Simulation summary

Task: estimate the PBEsol result for tetragonal V₂O₂Se (#109) (under 4.5 GPa).
Answer: volume 12.5 Å³ per atom

Q: What does HSE06 give for a 2D form of YI₃?
A: The ionization potential is 7.31 eV.

Task: estimate the PBEsol result for hexagonal GeTiO₄ (#173).
Answer: volume 21.4 Å³ per atom

Q: What does PBEsol give for monoclinic ordered Hf₀.₅Ti₀.₅S₂ (#7)?
A: The hole mass (harmonic mean over directions) is 0.312 m_e.

Q: What does r2SCAN give for Nb2Al3C4 (P63/mmc)?
A: The energy of formation is -0.43 eV per atom.

Task: estimate the HSE06 result for monoclinic ordered Sn₀.₅Ge₀.₂₅Si₀.₂₅O₂ (#10) ((001) in-plane biaxial strain of -1%).
Answer: computed band gap 3.44 eV

Task: estimate the PBEsol result for SnGeSSe (Pm) (+1% biaxial strain in the (001) plane).
Answer: hole mass (harmonic mean over directions) 0.471 m_e

Q: What does PBE give for rhombohedral Cr₃Mn₃O₈ (#166) (remark: not the ground state)?
A: The volume is 11.1 Å³ per atom.

Task: estimate the PW91 result for tetragonal NiPdGe (#129) ((001) in-plane biaxial strain of -1.5%).
Answer: density of states within about 0.2 eV of the Fermi level 0.173 states/eV per atom

Q: What does PBE give for monoclinic PdNiGe₂ (#11)?
A: The lattice constant a is 5.656 Å, the lattice constant b is 3.522 Å, the lattice constant c is 6.103 Å, the density is 8.478 g/cm³, the mean distance to the nearest neighbour is 2.422 Å and the β of the conventional cell is 90.31 °.

Q: What does PBEsol give for cubic ZnKF₃ (+2% [001] uniaxial strain)?
A: The energy relative to the unstrained cell is 1.447 meV/atom and the uniaxial stress, positive in tension is 1.999 GPa.

Q: What does LDA give for fcc Ag?
A: The elastic constant C44 is 58.22 GPa.
As measured, Ag (Fm-3m) has a C44 of 46.5 GPa (single crystal, 300 K).

Task: estimate the PBEsol result for orthorhombic Sn₂CuCo₅ (#25).
Answer: net moment 0.62 μB per atom

Task: estimate the PBEsol result for Mn3GaN (Pm-3m).
Answer: volume 10.3 Å³ per atom
Experimentally, it has a volume of 11.85 Å³/atom (diffraction).

Q: What does r2SCAN give for rhombohedral WC (#160) ((0001) in-plane biaxial strain of -2.4%)?
A: The computed band gap is 0.00 eV.
In experiments on unstrained WC (P-6m2), the band gap is 0 eV (a metal, no gap).

Task: estimate the PBEsol result for cubic ZrPbO₃ (#221) (under 5 GPa) (remark: doubtful).
Answer: density 8.327 g/cm³
In experiments on ZrPbO3 (cubic perovskite, Pm-3m) at ambient pressure, the density is 7.9826 g/cm³ (520 K, X-ray density from lattice constant).

Q: What does rev-vdW-DF2 give for orthorhombic PdTiSi₄ (#22) (under 20 GPa)?
A: The density of states within about 0.2 eV of the Fermi level is 0.528 states/eV per atom.

Task: estimate the PBE result for tetragonal GaPb₄ (#139) (remark: without LO-TO splitting).
Answer: top optical phonon 63 cm⁻¹

Task: estimate the PBEsol result for orthorhombic ordered Cd₀.₄Zn₀.₆O (#71) (under 4 GPa) (remark: doubtful).
Answer: density of states within about 0.2 eV of the Fermi level 0.049 states/eV per atom

Q: What does PBEsol give for monoclinic SrCsCl₃ (#8) (+0.75% [100] uniaxial strain)?
A: The volume is 35.7 Å³ per atom.

Task: estimate the HSE06 result for stannite CoCu₂SiS₄ (under 2.5 GPa).
Answer: net moment 0.00 μB per atom

Q: What does PBEsol give for rhombohedral ZnPbSSe (#160)?
A: The lowest optical phonon at the zone centre (negative if imaginary) is 26.30 cm⁻¹.

Q: What does LDA give for orthorhombic ordered PtGe₀.₅Si₀.₅ (#51) (remark: doubtful: it includes the strain energy of another functional's geometry)?
A: The energy of formation is -0.50 eV per atom.

Task: estimate the PBE result for orthorhombic ordered TiGe₀.₅Si₁.₅ (#39).
Answer: energy of formation -0.32 eV per atom

Q: What does LDA give for tetragonal W₃Nb (#123) (+1.5% [100]/[001] shear strain)?
A: The density of states within about 0.2 eV of the Fermi level is 0.378 states/eV per atom, the mean Fermi velocity is 8.264 10⁵ m/s, the energy relative to the unstrained cell is 1.399 meV/atom and the shear stress is 1.827 GPa.

Task: estimate the r2SCAN result for tetragonal Nb₂Se₅ (#139).
Answer: energy of formation -0.39 eV per atom

Task: estimate the PET-OMat-S (machine-learned potential) result for tetragonal Zn₂SiO₄ (#121).
Answer: bulk modulus 100 GPa

Task: estimate the rigid-ion Morse (force field) result for rhombohedral ordered Sr₀.₅Ca₀.₅O (#166) (under 4 GPa).
Answer: elastic constant C44 84.10 GPa

Q: What does PET-OMat-S (machine-learned potential) give for zinc-blende Si₀.₅Ge₀.₅ (#216)?
A: The volume is 22.0 Å³ per atom.

Task: estimate the GFN1-xTB (tight binding) result for trigonal AlGa₅PAs₅ (#156).
Answer: volume 23.4 Å³ per atom

Q: What does PET-OMat-S (machine-learned potential) give for LaVO2S (P4/mmm) (at 4 GPa)?
A: The volume is 15.0 Å³ per atom.

Task: estimate the PBE result for cubic ZnCuH₃ (#221) (under 12 GPa).
Answer: density of states at the Fermi level 0.213 states/eV per atom